Simulation summary

When Cu₅Ta (P4/mmm) is calculated with rev-vdW-DF2, the mean atomic volume is 12.7 Å³/atom.

We ran r²SCAN on Li₂BaSiO₄ (barium lithium orthosilicate) (I-42m) (+1% (100) biaxial strain) and found that its mean atomic volume is 12.4 Å³/atom. As measured, unstrained Li2BaSiO4 (P63cm) has a volume of 12.55 Å³/atom (298 K, diffraction).